compound; space group; system; functional; remark; highest phonon wavenumber at q = 0 (without LO–TO splitting) [cm-1]; experiment
CdPbF6; R-3; cell parameters taken from MgPbF6; DFT-PBEsol; without LO-TO splitting; 530; -
ScAgPtZn; F-43m; -; DFT-PBEsol; without LO-TO splitting; 239; -
LaYO3; P-3m1; -; DFT-r2SCAN; without LO-TO splitting; 550; -
VIr3; Pm-3m; -1.5% uniaxial strain along [001]; DFT-HSE06; without LO-TO splitting; 203; -
PbO2; Pnnm; at 3 GPa; DFT (LDA); without LO-TO splitting; 654; PbO2 (P42/mnm) at ambient pressure: highest zone-centre phonon 653 cm⁻¹ (Raman)
KAuS; Cmcm; -; DFT-r2SCAN; without LO-TO splitting; 325; -
Ca2Zn2O2SeTe; P3m1; -; PET-OMat-S (machine-learned potential); without LO-TO splitting; 560; -
Ga5P3AsSb; R3m; -; GFN1-xTB (tight binding); without LO-TO splitting; 341; -
Ag3Ga; Pm-3m; under biaxial strain of +1.6% in the (111) plane, other dimensions fixed; DFT-PBEsol; without LO-TO splitting; 159; -
CaMgAgAuZn; C2221; -; DFT-r2SCAN; without LO-TO splitting; 250; -
1T-VSe2; -; (0001)-plane biaxial strain: +1.6%; rVV10; without LO-TO splitting; 291; -
Sc5C3N; P63mc; -; DFT-PBEsol; "doubtful: differences from other cells or methods may come from unequal k-meshes, smearings or other settings; without LO-TO splitting"; 635; -
Nb2Cr3Mo; R-3m; -; DFT-HSE06; without LO-TO splitting; 398; -
NaLiSrBr4; Cm; -; DFT-r2SCAN; without LO-TO splitting; 282; -
ThOsH6; R-3m; under an applied pressure of 6 GPa; SevenNet-l3i5 (machine-learned potential); without LO-TO splitting; 2227; -
HgSc2Se2Te2; C2; +1.5% biaxial strain in the (001) plane; DFT-r2SCAN; without LO-TO splitting; 276; -
SrZnSO5; C2/c; -; PET-OMat-S (machine-learned potential); without LO-TO splitting; 747; -
TiRu2; P-6m2; -; PET-OMAD-S (machine-learned potential); without LO-TO splitting; 258; -
Nb2Al; I4/mmm; cell parameters taken from Nb2In; DFT-r2SCAN; without LO-TO splitting; 239; -
Y3Pt2CuAl3; P-62m; -; MACE-MPA-0 (machine-learned potential); without LO-TO splitting; 245; -
BaPt2In; R-3m; -; PET-OMat-S (machine-learned potential); without LO-TO splitting; 172; -
ZrPdCuSn; F-43m; -; PET-MAD-S 1.6 (machine-learned potential); without LO-TO splitting; 169; -
V3Mo2; R-3m; -; PET-OMat-S (machine-learned potential); without LO-TO splitting; 261; -
In2O3; Pbcn; -1.5% uniaxial strain along [010]; DFT-r2SCAN; without LO-TO splitting; 622; unstrained In2O3 (cubic bixbyite, Ia-3): highest zone-centre phonon 636.2 cm⁻¹ (single crystal, 10 K, Raman spectroscopy)
GaAl2N3; P63mc; under an applied pressure of 8 GPa; DFT-PBEsol; without LO-TO splitting; 872; -
In4GaAs5; I-4; -; DFT-PBEsol; without LO-TO splitting; 240; In0.8Ga0.2As (alloy, F-43m): highest zone-centre phonon 250 cm⁻¹ (far-infrared reflectivity)
Na2CdSTe; P3m1; strained +2.25% in shear between [1-100] and [0001]; SOGGA; without LO-TO splitting; 259; -
NaLiCu2Br4; I222; -; HSEsol; "doubtful: it relaxed to a cell whose proportions differ from the given one's by over 8%; without LO-TO splitting"; 321; -
YAuZnAl2; I4mm; -; DFT-HSE06; without LO-TO splitting; 299; -
ZnN6; P21/c; under uniaxial strain of -1.5% in the [010] direction; PET-OMAD-S+D3(BJ) (machine-learned potential); without LO-TO splitting; 2284; -
WMn2Ga; Fm-3m; -; MACE-MPA-0 (machine-learned potential); without LO-TO splitting; 274; -
chalcopyrite CuBS2; -; under uniaxial strain of +1% in the [110] direction; DFT-PBEsol; without LO-TO splitting; 661; -